Calculated properties

With HSE06 hybrid DFT, we obtain for tetragonal V4Ta (space group I4/m) a ΔE_f of 0.02 eV/atom.

With r2SCAN meta-GGA, we obtain for tetragonal CuRh2MgB (space group P4/mmm) an electron-phonon resistivity at 300 K of 24.6 micro-ohm cm.

Calculations on ScZrN2 (space group P4/mmm) (-1% uniaxial strain along [110]) with AM05 yield an average DOS within approximately ±0.2 eV of the Fermi level of 0.221 states/eV per atom and an average Fermi velocity of 8.757 10⁵ m/s.

With MACE-MPA-0+D3(BJ) (machine-learned potential), we obtain for Mg2CdZn3Se6 (space group P3m1) a lowest zone-centre optic mode frequency (negative when imaginary) of 21.92 1/cm.

Calculations on BaAlGaSe4 (space group Ama2) (-1.5% uniaxial strain along [001]) with r2SCAN meta-GGA yield a cell parameter a of 11.53 Å, a length of lattice vector b of 11.48 Å, a cell parameter along the c axis of 6.158 Å, a mass density of 4.482 g/cm³, a ⟨d_NN⟩ of 2.535 Å and a min. Ga–1NN distance of 2.396 Å.

Calculations on tetragonal scheelite VBiO4 (space group I4_1/a) (+1% biaxial strain in the (001) plane) with HSE06 hybrid DFT yield a calculated smallest direct gap of 3.389 eV.

Calculations on rhombohedral SnLa2MgO6 (space group R-3) with HSE06 hybrid DFT (remark: without LO-TO splitting) yield a highest Γ-point phonon frequency of 690 1/cm. When SnLa2MgO6 (P21/c) is measured, the highest zone-centre phonon is 668.6 cm⁻¹ (powder, Raman).

With r2SCAN meta-GGA, we obtain for orthorhombic ZnMg2SSe2 (space group Imm2) a lowest zone-centre optic mode frequency (negative when imaginary) of 74.29 1/cm, a direction-averaged optical dielectric constant of 4.651 and a long-wavelength index of refraction (isotropic average) of 2.157.

With PET-OMat-S (machine-learned potential), we obtain for monoclinic AlGa3SeTe2S3 (space group Cm) a bulk modulus B_0 of 24 GPa.

With DFT (PBEsol), we obtain for rhombohedral Al4CdAs4S (space group R3m) (-1% biaxial strain in the (10-10) plane) an elastic strain energy of 1.936 meV per atom and an average in-plane normal stress (+ tensile, − compressive) of -1.351 GPa.

Calculations on hexagonal AlTaZrC (space group P6_3mc) with PET-MAD-S 1.6 (machine-learned potential) yield a mean atomic volume of 15.7 Å³ per atom.

Calculations on orthorhombic ordered Mg0.5Zn0.5Te (space group Pmc2_1) (+2.4% biaxial strain in the (100) plane) with HSE06 hybrid DFT yield a calculated smallest direct gap of 2.292 eV.

With DFT (PBEsol), we obtain for monoclinic Cd2SnNa2Te4 (space group C2/m) (remark: without LO-TO splitting) a highest Γ-point phonon frequency of 163 1/cm.

Calculations on rhombohedral Hg2Mg2Se3Te (space group R3m) (-2% biaxial strain in the (11-20) plane) with r2SCAN meta-GGA yield a cell parameter a of 4.345 Å, a cell parameter along the c axis of 41.69 Å, a mass density of 5.838 g/cm³, a ⟨d_NN⟩ of 2.606 Å, a min. Se–1NN distance of 2.548 Å and a longest Se bond length in the first coordination shell of 2.678 Å.

Calculations on orthorhombic GaH3 (space group Immm) with rev-vdW-DF2 yield an average DOS within approximately ±0.2 eV of the Fermi level of 0.177 states/eV per atom and an average Fermi velocity of 4.319 10⁵ m/s.

Calculations on rhombohedral Ag8SeF6 (space group R-3) with DFT (PBEsol) (remark: without LO-TO splitting) yield a highest Γ-point phonon frequency of 312 1/cm.

With MS-B86bl, we obtain for hexagonal NbS (space group P-6m2) an average DOS within approximately ±0.2 eV of the Fermi level of 0.614 states/eV per atom and an average Fermi velocity of 5.837 10⁵ m/s.

Calculations on orthorhombic ordered Ge0.25Sn0.625Si0.125 (space group Cmm2) with DFT-LDA yield an average DOS within approximately ±0.2 eV of the Fermi level of 0.124 states/eV per atom.

With PET-OMAD-S (machine-learned potential), we obtain for tetragonal MgSiSb2 (space group I-42d) (remark: without LO-TO splitting) a highest Γ-point phonon frequency of 334 1/cm.

With DFT (PBEsol), we obtain for rhombohedral NiCoLa2O6 (space group R-3) (+2.4% shear strain between [11-20] and [1-100]) (remark: doubtful) an elastic strain energy of 1.115 meV per atom and a shear stress component of 1.430 GPa.

Calculations on Zn3In2O6 (space group R3m) (-1.5% biaxial strain in the (0001) plane) with r2SCAN meta-GGA yield an elastic strain energy of 5.722 meV per atom and an average in-plane normal stress (+ tensile, − compressive) of -4.939 GPa.

With DFT (PBEsol), we obtain for Rb3NbSe4 (space group I-43m) (remark: doubtful: the cell is unstable against strain in DFT) an elastic stiffness constant C11 of 35.81 GPa, an elastic stiffness constant C12 of 3.87 GPa and an elastic stiffness constant C44 of -5.35 GPa.

Calculations on tetragonal AlRh2La2Si (space group P4mm) with AM05 yield a mean atomic volume of 21.2 Å³ per atom.

With MACE-MPA-0+D3(BJ) (machine-learned potential), we obtain for triclinic HgZnAgI5 (space group P1) a Voigt–Reuss–Hill shear modulus of 5.07 GPa, a Hill Young's modulus E_H of 12.95 GPa, a maximum phonon frequency at Γ (simulation cell) of 189.6 1/cm, a ΔH_mix relative to AgHg2I5 (P1) and AgZn2I5 (P1) of 3.136 meV per atom, a ν_VRH of 0.278 and a polycrystalline longitudinal sound velocity of 1.729 km s⁻¹.

Calculations on Pb3MoO6 (space group R-3) with r²SCAN+rVV10 yield a mean atomic volume of 16.1 Å³ per atom.

With MACE-MPA-0 (machine-learned potential), we obtain for tetragonal CdRb2F4 (space group I4/mmm) a lowest zone-centre optic mode frequency (negative when imaginary) of 51.36 1/cm.

Calculations on ZrPd2O6 (space group P-31m) (+1% uniaxial strain along [1-100]) with DFT (PBEsol) yield an elastic strain energy of 0.720 meV per atom and a uniaxial stress σ (positive in tension) of 2.085 GPa.

Calculations on tetragonal HgFe2Y3 (space group P4/mmm) with HISS (remark: not the ground state; doubtful) yield an elastic stiffness constant C44 of 47.43 GPa, a ν_VRH of 0.261, a polycrystalline longitudinal sound velocity of 4.098 km s⁻¹, a shear sound speed (polycrystalline) of 2.329 km s⁻¹ and a Debye temperature from elastic constants of 267.1 K.

Calculations on tetragonal ZnAuZr2 (space group P4/mmm) with HSE06 hybrid DFT yield a lowest zone-centre optic mode frequency (negative when imaginary) of 82.36 1/cm.

With PBEsol+DMFT, we obtain for CoSi2N2S2 (space group C2/m) (at 2 GPa) a maximum long-time d-shell magnetic moment in the paramagnetic phase of 1.088 Bohr magnetons and a largest unscreened (instantaneous) d-shell local moment of 1.427 Bohr magnetons.

Calculations on tetragonal CuKCs4O2Se (space group P4/mmm) with r2SCAN meta-GGA (remark: doubtful) yield a direction-averaged optical dielectric constant of 3.331 and a long-wavelength index of refraction (isotropic average) of 1.825.

Calculations on tetragonal In4AuAg (space group P4/mmm) with OFR2 yield an average DOS within approximately ±0.4 eV of the Fermi level of 0.349 states/eV per atom.